intermetallic Cu2SnBi6 [No. 166] by r2SCAN+rVV10 => volume 30 Å³/atom
calcium peroxide [No. 205] by hybrid DFT (HSE06) => volume 13 Å³/atom
Ca4ZnAl2Si3Te2 [No. 194] by hybrid DFT (HSE06) => volume 25 Å³/atom
lead bismuth selenide PbBi4Se [No. 156] by r2SCAN+rVV10 => volume 34 Å³/atom
germanium telluride [No. 186], no spin by r2SCAN+rVV10 => volume 29 Å³/atom; vs lab value: GeTe (Fm-3m): volume = 27.16 Å³/atom (diffraction)
Tm8SiP6 [No. 225] by DFT (r2SCAN) => volume 23 Å³/atom
Ba2PI [No. 166] by r2SCAN+rVV10 => volume 40 Å³/atom
Heusler Co2MnSi by DFT (r2SCAN) => volume 11 Å³/atom; vs lab value: volume = 11.09 Å³/atom (diffraction)